DFT results

compound  space group  system  functional  remark  result  experimental value
IrRu5MoW  Amm2  -  AM05  -  electronic density of states near the Fermi level (within about 0.2 eV) 0.865 states/eV per atom  -
Y2CoAl3  Cm  -  HSE06  -  electronic density of states near the Fermi level (within about 0.2 eV) 0.583 states/eV per atom  -
Nb6AlGa  Pm-3  -  r2SCAN  -  electronic density of states near the Fermi level (within about 0.2 eV) 1.329 states/eV per atom  -
Au5Y  F-43m  -  BLYP  -  electronic density of states near the Fermi level (within about 0.2 eV) 0.605 states/eV per atom  -
Nb3Ge5As  C2  -  r2SCAN  -  electronic density of states near the Fermi level (within about 0.2 eV) 0.318 states/eV per atom  -
NbNS  Immm  -  HSE06  -  electronic density of states near the Fermi level (within about 0.2 eV) 0.112 states/eV per atom  -
TaW2Mo  C2/m  -  PBEsol  -  electronic density of states near the Fermi level (within about 0.2 eV) 0.367 states/eV per atom; mean magnitude of the group velocity on the Fermi surface 7.715 10⁵ m/s; isotropic shear modulus μ (Hill approximation) 128.8 GPa; Young's modulus E in the Hill approximation 335.7 GPa; unscreened plasma energy averaged over polarisation directions 6.860 eV; ρ_0λ averaged over transport directions 9.993 10⁻¹⁶ Ω m²  -
Zn3BN3  P4/mmm  -  r2SCAN  -  electronic density of states near the Fermi level (within about 0.2 eV) 0.045 states/eV per atom  -
Mo2TiNb  Imm2  cell parameters taken from NbWMo2  r2SCAN+SOC  -  electronic density of states near the Fermi level (within about 0.2 eV) 0.865 states/eV per atom; mean magnitude of the group velocity on the Fermi surface 4.167 10⁵ m/s  -
BiMoBaO6  P312  -  PBEsol+U  -  electronic density of states near the Fermi level (within about 0.2 eV) 0.359 states/eV per atom  -
Sn2Co2ZrLa  P-3m1  -  r2SCAN  -  electronic density of states near the Fermi level (within about 0.2 eV) 0.559 states/eV per atom  -
MgPd2Zn  P4/mmm  -  HSE06  -  electronic density of states near the Fermi level (within about 0.2 eV) 0.196 states/eV per atom; mean magnitude of the group velocity on the Fermi surface 11.23 10⁵ m/s  -
Al7CuBa2  P-4m2  -  r2SCAN  doubtful  electronic density of states near the Fermi level (within about 0.2 eV) 0.351 states/eV per atom  -
Ti5Cd  P-6m2  under 10 GPa  optB88-vdW  -  electronic density of states near the Fermi level (within about 0.2 eV) 0.937 states/eV per atom  -
PdRhAs  F-43m  -  vdW-DF2  -  electronic density of states near the Fermi level (within about 0.2 eV) 0.621 states/eV per atom; mean magnitude of the group velocity on the Fermi surface 4.137 10⁵ m/s  -
PtFe  P4/mmm  cell parameters taken from TaPt  r2SCAN  -  electronic density of states near the Fermi level (within about 0.2 eV) 0.695 states/eV per atom; mean magnitude of the group velocity on the Fermi surface 5.235 10⁵ m/s; spin polarization near the Fermi level -54.73 %; highest spin moment of any atom 3.362 Bohr magnetons  PtFe (P4/mmm): ordered moment 2.8 μB (for Fe, by neutron diffraction, on a bulk sample)
YCaB4  P6/mmm  cell parameters taken from CaScB4  PBEsol  -  electronic density of states near the Fermi level (within about 0.2 eV) 0.289 states/eV per atom; unscreened plasma energy averaged over polarisation directions 3.805 eV; Drude ħω_p (ab-plane component) 4.530 eV; Drude plasma energy ħω_p along the c axis 1.548 eV; ρ_0λ averaged over transport directions 17.66 10⁻¹⁶ Ω m²; bulk resistivity × MFP, basal plane 12.61 10⁻¹⁶ Ω m²  -
TaNb3AsSb3  Pmm2  -  HSE06  -  electronic density of states near the Fermi level (within about 0.2 eV) 0.185 states/eV per atom  -
Ti3NbGa2N2  P3m1  -  PBEsol  -  electronic density of states near the Fermi level (within about 0.2 eV) 0.485 states/eV per atom  -
CuGePTe  R3m  -  HSEsol  -  electronic density of states near the Fermi level (within about 0.2 eV) 0.204 states/eV per atom; mean magnitude of the group velocity on the Fermi surface 4.735 10⁵ m/s  -
AlZr3C  Pm-3m  cell parameters taken from Ti3AlC  HSE06  -  electronic density of states near the Fermi level (within about 0.2 eV) 0.234 states/eV per atom  -
Sr2IrGaN  P4/mmm  -  HSE06  -  electronic density of states near the Fermi level (within about 0.2 eV) 0.504 states/eV per atom  -
rock-salt HfC  Fm-3m  +1.5% uniaxial strain along [110], other dimensions held  revTPSS  -  electronic density of states near the Fermi level (within about 0.2 eV) 0.143 states/eV per atom; strain-induced change in total energy 4.111 meV/atom; σ (uniaxial, tension positive) 7.143 GPa  -
TiPtGa  P63/mmc  -  optB88-vdW  -  electronic density of states near the Fermi level (within about 0.2 eV) 0.621 states/eV per atom  -
Cr3N  P6322  (0001) plane strained biaxially by -4.5%  HSE12s  -  electronic density of states near the Fermi level (within about 0.2 eV) 0.572 states/eV per atom; strain-induced change in total energy 69.89 meV/atom; mean in-plane stress σ_∥ (positive = tensile) -27.50 GPa  -
Ir3Nb  Pm-3m  +2.25% biaxial strain in (001), no Poisson relaxation  SCAN  -  electronic density of states near the Fermi level (within about 0.2 eV) 0.350 states/eV per atom; mean magnitude of the group velocity on the Fermi surface 6.299 10⁵ m/s; strain-induced change in total energy 35.85 meV/atom; mean in-plane stress σ_∥ (positive = tensile) 16.95 GPa  -
CuZr2B2  Cmmm  -  HSE06  -  electronic density of states near the Fermi level (within about 0.2 eV) 0.367 states/eV per atom  -
Ti2VMo2  R-3m  -  HSE06  -  electronic density of states near the Fermi level (within about 0.2 eV) 0.889 states/eV per atom; isotropic shear modulus μ (Hill approximation) 57.52 GPa; Young's modulus E in the Hill approximation 156.4 GPa; C11 260.0 GPa; C12 162.9 GPa; C13 137.2 GPa  -
AuScLa2  P4mm  -  vdW-DF  -  electronic density of states near the Fermi level (within about 0.2 eV) 1.534 states/eV per atom; mean magnitude of the group velocity on the Fermi surface 2.588 10⁵ m/s  -
Zn4FeMn  P4/mmm  -  HSE06  -  electronic density of states near the Fermi level (within about 0.2 eV) 0.262 states/eV per atom; spin polarization near the Fermi level -22.08 %; highest spin moment of any atom 4.223 Bohr magnetons  -
SnAu2Sb  R-3m  (11-20) plane strained biaxially by +1.5%  rMS-RPBEl  -  electronic density of states near the Fermi level (within about 0.2 eV) 0.452 states/eV per atom; mean magnitude of the group velocity on the Fermi surface 10.09 10⁵ m/s  -
Pt6AuSb  Fm-3m  -  AM05  -  electronic density of states near the Fermi level (within about 0.2 eV) 0.879 states/eV per atom  -